First-principles data

hcp cobalt, +3.6% biaxial strain in the (0001) plane | r²SCAN | density of electronic states g(E) within roughly 0.2 eV on either side of the Fermi level: 0.858 states/eV per atom | spin polarization near EF: -70.61 % | maximum local spin moment: 1.835 Bohr magnetons | total energy per atom referenced to zero strain: 34.44 meV atom⁻¹ | direction-averaged in-plane stress σip (positive for tension): 13.18 GPa; vs experiment: unstrained Co (P63/mmc): ordered moment = 1.71 μB (powder, for Co)
cubic Sb2 Zn1 [Pa3̄] | PBE (remark: without LO-TO splitting) | top zone-centre optical mode: 162 cm^-1
Sc2AlGaO6 [R3], -1.2% biaxial strain in the (0001) plane | PBE | volume: 10.4 Å³ per atom
orthorhombic Al1 Ga2 P3 [Imm2], on the lattice of Ga2AlAs3 | HSE06@PBE | calculated Eg^dir: 1.755 eV
trigonal C6 Hf3 Nb2 Ta1 [P3̄m1], -2.4% biaxial strain in the (11-20) plane | PBE | volume: 11.4 Å³ per atom
S2 Se2 V1 W1, atomically thin sheet, on the lattice of NbWS2Se2 | PBEsol (remark: doubtful: the average over energy may be far from the value at the Fermi level itself, and can even change the other way) | density of electronic states g(E) within roughly 0.2 eV on either side of the Fermi level: 0.448 states/eV per atom
NiSBr [Pmmn] | rev-vdW-DF2 | density of electronic states g(E) within roughly 0.2 eV on either side of the Fermi level: 0.580 states/eV per atom
tetragonal Ge1 Hf1 Ni1 [P4/nmm] | MACE-MPA-0 (machine-learned potential) | min. optical phonon freq. at Γ (imag. as negative): 77.87 cm^-1
Be2TaScGa2 [P-3m1], at 4 GPa | PBE | calculated band gap Eg: 0.00 eV
tetragonal ordered Zr₀.₅Hf₀.₅O₂ [P4̄m2] | PET-OMat-S (machine-learned potential) (remark: without LO-TO splitting) | top zone-centre optical mode: 640 cm^-1
tetragonal ordered Cs₀.₅Rb₀.₅BaCl₃ [P4/mmm] | PBE | formation energy: -2.30 eV atom⁻¹
orthorhombic Co1 Ge3 Pd2 Ti3 [Amm2] | MACE-MPA-0 (machine-learned potential) (remark: without LO-TO splitting) | top zone-centre optical mode: 264 cm^-1
TaW3 [Pm-3n], +2% biaxial strain in the (110) plane, other dimensions held | r²SCAN | density of electronic states g(E) within roughly 0.2 eV on either side of the Fermi level: 0.703 states/eV per atom
NaO4I [F-43m] | PBE | formation energy: -0.26 eV atom⁻¹; vs experiment: NaO4I (I41/a): formation enthalpy = -429.28 kJ/mol, or -0.74153 eV/atom (298 K)
In4O3 [P21/m] | LDA | density of electronic states g(E) within roughly 0.4 eV on either side of the Fermi level: 0.078 states/eV per atom
rhombohedral Bi2 In1 O6 Sc1 [R3] | MACE-MPA-0 (machine-learned potential) | volume: 14.6 Å³ per atom
Mo1 S1 Se1, atomically thin sheet | optB88-vdW (remark: doubtful) | electron affinity (EA): 3.96 eV
hexagonal Co2 Ni1 P2 Rh1 [P6̄2m], at 10 GPa | PBE (remark: doubtful) | density of electronic states g(E) within roughly 0.4 eV on either side of the Fermi level: 0.776 states/eV per atom | spin polarization near EF: -18.76 %
CaY2Ge2 [P4/mbm] | PET-OMat-S (machine-learned potential) | second-order elastic constant C44: 46.25 GPa | ν_VRH: 0.248 | longitudinal sound velocity vl (polycrystalline): 4.801 km/s | transverse sound velocity vt of the polycrystalline aggregate: 2.779 km/s | θD from elastic constants: 314.3 K
hexagonal Cs5 Na1 Se3 [P6̄2m] | PET-OMAD-S (machine-learned potential) | G_Hill: 2.76 GPa | Hill-averaged Young's modulus: 7.63 GPa | second-order elastic constant C11: 26.46 GPa | second-order elastic constant C12: 21.59 GPa | second-order elastic constant C13: 1.01 GPa | second-order elastic constant C33: 13.44 GPa
S1 Se1 W1, atomically thin sheet | MACE-MPA-0 (machine-learned potential) | in-plane ⟨Y2D⟩: 86.64 N/m
rocksalt sodium bromide, at 4.5 GPa | PBEsol | calculated Eg^dir: 4.552 eV; vs experiment: NaBr (NaCl structure, Fm-3m) at ambient pressure: band gap = 7.5 eV
hexagonal Al1 In1 Mg2 O5 [P6₃/mmc] | MACE-MPA-0 (machine-learned potential) | second-order elastic constant C44: 51.30 GPa | ν_VRH: 0.328 | longitudinal sound velocity vl (polycrystalline): 7.164 km/s | transverse sound velocity vt of the polycrystalline aggregate: 3.621 km/s | θD from elastic constants: 532.1 K
monoclinic As4 Ni2 Sr3 [C2/c] | PBE | maximum local spin moment: 0.000 Bohr magnetons
hexagonal C2 Nb1 Si1 [P6₃mc] | PET-OMat-S (machine-learned potential) (remark: without LO-TO splitting) | top zone-centre optical mode: 708 cm^-1
luzonite-type In3GaAs4 [P-43m], -1.5% biaxial strain in the (001) plane | PET-OMat-S (machine-learned potential) | volume: 27.7 Å³ per atom
orthorhombic Si₂N₂O (disilicon dinitride oxide) [Cmc2₁], -3% biaxial strain in the (010) plane | PET-OMat-S+D3(BJ) (machine-learned potential) | volume: 11.3 Å³ per atom; vs experiment: unstrained Si2N2O (Cmc21): volume = 11.76 Å³/atom (diffraction)
trigonal Al2 La1 Pb2 [P3̄m1] | SevenNet-l3i5 (machine-learned potential) | G_Hill: 15.20 GPa | Hill-averaged Young's modulus: 41.19 GPa | second-order elastic constant C11: 70.95 GPa | second-order elastic constant C12: 42.32 GPa | second-order elastic constant C13: 33.64 GPa | second-order elastic constant C33: 67.00 GPa
monoclinic Ag1 In1 [C2/m], -1.5% biaxial strain in the (001) plane | PBEsol (remark: without LO-TO splitting) | top zone-centre optical mode: 162 cm^-1
hexagonal Al1 Sc2 [P6₃/mmc] | LDA | density of electronic states g(E) within roughly 0.2 eV on either side of the Fermi level: 1.366 states/eV per atom
orthorhombic ordered In₁.₅Al₀.₅PN [Imm2] | RPBE (remark: doubtful: it includes the strain energy of another functional's geometry) | formation energy: -0.04 eV atom⁻¹
tetragonal Hf1 O8 Si2 Sn1 [I4̄m2], +3% biaxial strain in the (110) plane | PBEsol | calculated band gap Eg: 2.12 eV